{"compound": "Ba₄SbAsBr₂", "space_group": "I4̄m2", "method": "r²SCAN", "single-crystal elastic constant C13 [GPa]": 9.77, "single-crystal elastic constant C33 [GPa]": 40.19, "single-crystal elastic constant C44 [GPa]": 10.79, "ν_H": 0.248, "longitudinal sound velocity v_l (polycrystalline) [km s⁻¹]": 3.177, "isotropic aggregate V_S [km s⁻¹]": 1.839}
{"compound": "AlCd₂LiSe₄", "space_group": "I4̄", "method": "PBEsol", "single-crystal elastic constant C13 [GPa]": 37.39, "single-crystal elastic constant C33 [GPa]": 58.43, "single-crystal elastic constant C44 [GPa]": 21.44, "ν_H": 0.337, "longitudinal sound velocity v_l (polycrystalline) [km s⁻¹]": 3.762, "isotropic aggregate V_S [km s⁻¹]": 1.867}
{"compound": "Co₇Mn", "space_group": "P6̄m2", "method": "PBEsol", "remark": "doubtful", "single-crystal elastic constant C13 [GPa]": 115.0, "single-crystal elastic constant C33 [GPa]": 451.2, "single-crystal elastic constant C44 [GPa]": 115.5, "largest single-site spin moment (m_max) [μ_B]": 2.355, "ν_H": 0.262, "longitudinal sound velocity v_l (polycrystalline) [km s⁻¹]": 6.513}
{"compound": "AuTa", "space_group": "P4/mmm", "method": "HSE06", "single-crystal elastic constant C13 [GPa]": 156.6, "single-crystal elastic constant C33 [GPa]": 317.9, "single-crystal elastic constant C44 [GPa]": 124.6, "ν_H": 0.322, "longitudinal sound velocity v_l (polycrystalline) [km s⁻¹]": 4.222, "isotropic aggregate V_S [km s⁻¹]": 2.164}
{"compound": "FeYC₂", "space_group": "P4/nmm", "method": "rVV10", "single-crystal elastic constant C13 [GPa]": 99.73, "single-crystal elastic constant C33 [GPa]": 283.4, "single-crystal elastic constant C44 [GPa]": 70.91, "largest single-site spin moment (m_max) [μ_B]": 1.107, "MAE (positive for easy axis) [meV atom⁻¹]": 0.025, "MAE per unit volume (positive for easy-axis anisotropy) [MJ/m³]": 0.347}
{"compound": "Al₂Co₄FeCr", "space_group": "R3̄m", "method": "PBEsol", "single-crystal elastic constant C13 [GPa]": 111.4, "single-crystal elastic constant C33 [GPa]": 431.2, "single-crystal elastic constant C44 [GPa]": 91.94, "largest single-site spin moment (m_max) [μ_B]": 2.725, "ν_H": 0.288, "longitudinal sound velocity v_l (polycrystalline) [km s⁻¹]": 6.983}
{"compound": "BaCuPSe4", "space_group": "I-4", "method": "PBEsol", "single-crystal elastic constant C13 [GPa]": 26.52, "single-crystal elastic constant C33 [GPa]": 28.09, "single-crystal elastic constant C44 [GPa]": 11.43, "ν_H": 0.343, "longitudinal sound velocity v_l (polycrystalline) [km s⁻¹]": 3.123, "isotropic aggregate V_S [km s⁻¹]": 1.527}
{"compound": "Mo₃VS₇Se", "space_group": "P3m1", "system": "fixed NbMo₃S₇Se cell", "method": "rVV10", "single-crystal elastic constant C13 [GPa]": 9.41, "single-crystal elastic constant C33 [GPa]": 46.16, "single-crystal elastic constant C44 [GPa]": 11.26, "largest single-site spin moment (m_max) [μ_B]": 0.809, "ν_H": 0.241}
{"compound": "MgCu2SiS4", "space_group": "I-42m", "method": "N12", "single-crystal elastic constant C13 [GPa]": 65.50, "single-crystal elastic constant C33 [GPa]": 100.6, "single-crystal elastic constant C44 [GPa]": 44.23, "ν_H": 0.323, "longitudinal sound velocity v_l (polycrystalline) [km s⁻¹]": 5.939, "isotropic aggregate V_S [km s⁻¹]": 3.037}
{"compound": "Al", "space_group": "R-3m", "method": "r²SCAN", "single-crystal elastic constant C13 [GPa]": 61.74, "single-crystal elastic constant C33 [GPa]": 154.3, "single-crystal elastic constant C44 [GPa]": 26.42, "ν_H": 0.330, "longitudinal sound velocity v_l (polycrystalline) [km s⁻¹]": 6.984, "isotropic aggregate V_S [km s⁻¹]": 3.520, "measured": "Al (Fm-3m): Poisson's ratio = 0.34, longitudinal speed of sound = 6400 m/s (298 K), transverse speed of sound = 3.1 km/s (torsion wave in bar)"}
{"compound": "SrLu2HfO6", "space_group": "R-3", "method": "PBEsol", "single-crystal elastic constant C13 [GPa]": 62.41, "single-crystal elastic constant C33 [GPa]": 195.4, "single-crystal elastic constant C44 [GPa]": 54.84, "ν_H": 0.279, "longitudinal sound velocity v_l (polycrystalline) [km s⁻¹]": 5.134, "isotropic aggregate V_S [km s⁻¹]": 2.841}
{"compound": "Hf2MoPt", "space_group": "P4/mmm", "method": "r²SCAN", "single-crystal elastic constant C13 [GPa]": 118.4, "single-crystal elastic constant C33 [GPa]": 303.9, "single-crystal elastic constant C44 [GPa]": 61.01, "ν_H": 0.334, "longitudinal sound velocity v_l (polycrystalline) [km s⁻¹]": 4.290, "isotropic aggregate V_S [km s⁻¹]": 2.144}
{"compound": "ScLuCs₂S₄", "space_group": "R3̄m", "method": "PBEsol", "single-crystal elastic constant C13 [GPa]": 27.36, "single-crystal elastic constant C33 [GPa]": 106.2, "single-crystal elastic constant C44 [GPa]": 29.99, "ν_H": 0.243, "longitudinal sound velocity v_l (polycrystalline) [km s⁻¹]": 4.257, "isotropic aggregate V_S [km s⁻¹]": 2.481}
{"compound": "ZnAg₂Ba₂O₂S₂", "space_group": "I4/mmm", "method": "PBEsol", "single-crystal elastic constant C13 [GPa]": 50.93, "single-crystal elastic constant C33 [GPa]": 89.62, "single-crystal elastic constant C44 [GPa]": 42.69, "ν_H": 0.280, "longitudinal sound velocity v_l (polycrystalline) [km s⁻¹]": 4.436, "isotropic aggregate V_S [km s⁻¹]": 2.452}
{"compound": "AlCuMg₂Te₄", "space_group": "I4̄2m", "method": "r²SCAN", "single-crystal elastic constant C13 [GPa]": 37.45, "single-crystal elastic constant C33 [GPa]": 63.80, "single-crystal elastic constant C44 [GPa]": 23.29, "ν_H": 0.323, "longitudinal sound velocity v_l (polycrystalline) [km s⁻¹]": 3.957, "isotropic aggregate V_S [km s⁻¹]": 2.025}
{"compound": "ScTi₂N", "space_group": "R3̄m", "system": "fixed Ti₂GaN cell", "method": "r²SCAN", "single-crystal elastic constant C13 [GPa]": 116.8, "single-crystal elastic constant C33 [GPa]": 316.0, "single-crystal elastic constant C44 [GPa]": 40.32, "ν_H": 0.336, "longitudinal sound velocity v_l (polycrystalline) [km s⁻¹]": 7.552, "isotropic aggregate V_S [km s⁻¹]": 3.754}
{"compound": "Cu₂NiBa", "space_group": "R3̄m", "method": "r²SCAN", "single-crystal elastic constant C13 [GPa]": 21.76, "single-crystal elastic constant C33 [GPa]": 103.3, "single-crystal elastic constant C44 [GPa]": 7.83, "ν_H": 0.342}
{"compound": "Zr2CdAl", "space_group": "P4/mmm", "method": "r²SCAN", "single-crystal elastic constant C13 [GPa]": 75.83, "single-crystal elastic constant C33 [GPa]": 136.3, "single-crystal elastic constant C44 [GPa]": 78.05, "ν_H": 0.306, "longitudinal sound velocity v_l (polycrystalline) [km s⁻¹]": 4.866, "isotropic aggregate V_S [km s⁻¹]": 2.574}
{"compound": "Cs₂N₃I", "space_group": "P4/mbm", "system": "fixed Cs₂N₃Br cell", "method": "PBEsol", "single-crystal elastic constant C13 [GPa]": 17.73, "single-crystal elastic constant C33 [GPa]": 31.87, "single-crystal elastic constant C44 [GPa]": 13.18, "ν_H": 0.299, "longitudinal sound velocity v_l (polycrystalline) [km s⁻¹]": 2.912, "isotropic aggregate V_S [km s⁻¹]": 1.559}
{"compound": "RhBaO₆Br", "space_group": "P312", "method": "HSE06", "single-crystal elastic constant C13 [GPa]": 55.35, "single-crystal elastic constant C33 [GPa]": 142.5, "single-crystal elastic constant C44 [GPa]": 35.94, "ν_H": 0.318, "longitudinal sound velocity v_l (polycrystalline) [km s⁻¹]": 5.620, "isotropic aggregate V_S [km s⁻¹]": 2.905}
{"compound": "Ni₃Pt₂V₃Mn₂", "space_group": "P4/mmm", "method": "PBEsol", "single-crystal elastic constant C13 [GPa]": 155.7, "single-crystal elastic constant C33 [GPa]": 310.7, "single-crystal elastic constant C44 [GPa]": 130.1, "largest single-site spin moment (m_max) [μ_B]": 3.098, "ν_H": 0.289, "longitudinal sound velocity v_l (polycrystalline) [km s⁻¹]": 5.357}
{"compound": "Co₅MoSi₄", "space_group": "P4/mmm", "method": "PBEsol", "single-crystal elastic constant C13 [GPa]": 238.2, "single-crystal elastic constant C33 [GPa]": 289.8, "single-crystal elastic constant C44 [GPa]": 107.1, "largest single-site spin moment (m_max) [μ_B]": 0.502, "ν_H": 0.363, "longitudinal sound velocity v_l (polycrystalline) [km s⁻¹]": 6.740}
{"compound": "CV₂", "space_group": "P3̄m1", "method": "r²SCAN", "single-crystal elastic constant C13 [GPa]": 107.8, "single-crystal elastic constant C33 [GPa]": 484.4, "single-crystal elastic constant C44 [GPa]": 75.54, "ν_H": 0.289, "longitudinal sound velocity v_l (polycrystalline) [km s⁻¹]": 8.194, "isotropic aggregate V_S [km s⁻¹]": 4.461}
{"compound": "ZnSc₂GdN", "space_group": "P4/mmm", "method": "HISS", "single-crystal elastic constant C13 [GPa]": 40.57, "single-crystal elastic constant C33 [GPa]": 224.8, "single-crystal elastic constant C44 [GPa]": 75.74, "largest single-site spin moment (m_max) [μ_B]": 7.013, "ν_H": 0.206, "longitudinal sound velocity v_l (polycrystalline) [km s⁻¹]": 5.964}